Simulation summary

orthorhombic BaLu<sub>2</sub>Te<sub>4</sub> (barium lutetium telluride) (No. 62) | r²SCAN+rVV10 | ρ: 6.98 g/cm3 | energy above the convex hull of competing phases: -43 meV atom⁻¹ | energy of cohesion: 4.81 eV atom⁻¹
hexagonal RbYO<sub>2</sub> (rubidium yttrium oxide) (No. 194) | r²SCAN | V/N: 17 Å³ per atom
Si: silicon with 3 Cu added and 1 Si removed, in charge state +1, structure 7ec893 | r²SCAN | energy relative to the starting structure: -1.45 eV
trigonal MgMoZnB<sub>2</sub> (magnesium molybdenum zinc boride) (No. 156) | r²SCAN | magnetic moment per atom: 0.0 Bohr magnetons per atom
AcAlN2 (Cmce), (131) surface | r²SCAN+rVV10 | surface energy: 1.5 J/m2
triclinic ZnNiSb<sub>2</sub>F<sub>16</sub> (No. 2) | r²SCAN+rVV10 | ρ: 4.24 g/cm3 | energy above the convex hull of competing phases: 17 meV atom⁻¹ | energy of cohesion: 3.60 eV atom⁻¹
monoclinic ordered Cs<sub>0.5</sub>Li<sub>1.5</sub>O (No. 12) | r²SCAN | formation energy from the elements: -1.7 eV atom⁻¹
orthorhombic NbSn<sub>2</sub> intermetallic (No. 70) | r²SCAN+rVV10 | computed band gap E<sub>g</sub>: 0.0 eV; vs measured: band gap = 0 eV (a metal, no gap)
WAlB MAB phase (010) surface | r²SCAN | surface energy: 2.1 J/m2
tetragonal SrCdClF<sub>3</sub> (No. 129) | r²SCAN+rVV10 | V/N: 16 Å³ per atom
monoclinic Ba<sub>5</sub>Te<sub>2</sub>O<sub>11</sub> (No. 12) | HSE | computed smallest direct band-gap energy E<sub>g</sub>,dir: 4.16 eV
trigonal Cu<sub>2</sub>Te<sub>5</sub>I<sub>2</sub> (No. 164) | r²SCAN+rVV10 | ρ: 5.96 g/cm3 | energy above the convex hull of competing phases: 162 meV atom⁻¹ | energy of cohesion: 2.59 eV atom⁻¹ | DOS at the Fermi level: 0.57 per eV per atom
trigonal TiRe<sub>4</sub>OsN<sub>2</sub> (titanium rhenium osmium nitride) (No. 164) | r²SCAN | V/N: 12 Å³ per atom
orthorhombic KLiO (potassium lithium oxide) (No. 64) | r²SCAN+rVV10 | formation energy from the elements: -1.4 eV atom⁻¹
rhombohedral YOCl (0001) surface (No. 166) | band alignment in G0W0 (on r²SCAN's bands) | G0W0 ionization potential: 9.62 eV | G0W0 electron affinity of the most stable surface: 2.88 eV
C-doped cubic GaN (10^18 cm⁻³ C) grown at 1050 °C with an anion share of 0 | Our DFT code (r²SCAN) | position of the Fermi level at 300 K: 0.380 eV | acceptor level measured from the valence-band edge: 0.446 eV
rhombohedral LaErAl<sub>4</sub> intermetallic (No. 166), H<sub>i</sub> | r²SCAN (remark: 4f moments left out) | single-atom hydrogen binding energy in the host: -0.15 eV | lattice volume expansion due to a single hydrogen interstitial: 3.2 Å³ | change in total magnetization of the cell upon insertion of one H atom: 0.00 Bohr magnetons
trigonal NiZrS<sub>2</sub> (nickel zirconium sulfide) (No. 156) | HSE | V/N: 17 Å³ per atom
monoclinic Li<sub>2</sub>OsO<sub>5</sub> (lithium osmium oxide) (No. 8) | r²SCAN+rVV10 | V/N: 13 Å³ per atom
orthorhombic HfP<sub>2</sub>S<sub>6</sub> (No. 43) | HSE | computed smallest direct band-gap energy E<sub>g</sub>,dir: 3.31 eV
⅔ H + ⅓ N on diamond (111) | VASP (PBE) | E<sub>graft</sub>: 0.172 eV per site | ionisation energy: 4.23 eV
tetragonal LiPaO<sub>3</sub> (lithium protactinium oxide) (No. 141) | r²SCAN+rVV10 | magnetic moment per atom: 0.0 Bohr magnetons per atom
HfZrReCu (F-43m), (111) surface, another cut | r²SCAN+rVV10 | surface energy: 2.3 J/m2
Ge in Al36Ga12N48 at −2% strain | VASP (PBEsol, Makov-Payne) | (+/−) transition level depth: 0.0211 eV | U value of the defect: 0.0583 eV | optical ionization energy: 1.69 eV
tetragonal ordered Mg<sub>0.8</sub>Zn<sub>0.2</sub>O (No. 87) | r²SCAN | computed smallest direct band-gap energy E<sub>g</sub>,dir: 4.78 eV
AlGa<sub>3</sub>As<sub>3</sub>P with a thickness of 1.25 µm and a doping concentration of 1 × 10¹⁵ cm⁻³ | PBE bands matched to HSE06, with golden-rule ionisation and PBE phonon scattering in an energy-diffusion equation | field at which a hole creates 10⁴ electron–hole pairs per centimetre travelled: 0.420 MV/cm
monoclinic U<sub>2</sub>Co<sub>6</sub>Al<sub>19</sub> intermetallic (No. 12) | r²SCAN | V/N: 15 Å³ per atom; vs measured: volume = 15.50 Å³/atom (diffraction)
monoclinic ordered ZnZr<sub>0.5</sub>Ti<sub>0.5</sub>N<sub>2</sub> (No. 6) | r²SCAN | ρ: 5.89 g/cm3 | energy above the convex hull of competing phases: 39 meV atom⁻¹ | energy of cohesion: 5.11 eV atom⁻¹
Nb-doped WSe<sub>2</sub> (10^20 cm⁻³) grown at 1100 °C with an anion share of 0.75 | Our DFT code (r²SCAN) | log10 p (cm^-3): 20.00 | common logarithm of the solubility per cubic centimeter: 21.08 | solute supersaturation Δμ: -0.670 eV
thortveitite-type Cd2As2O7 (C2/m) | r²SCAN | formation energy from the elements: -1.4 eV atom⁻¹
Ba2Zn2ClF7 (P21/m) | r²SCAN | formation energy from the elements: -3.3 eV atom⁻¹
CeCo2GeSi (I4mm) | r²SCAN | formation energy from the elements: -0.6 eV atom⁻¹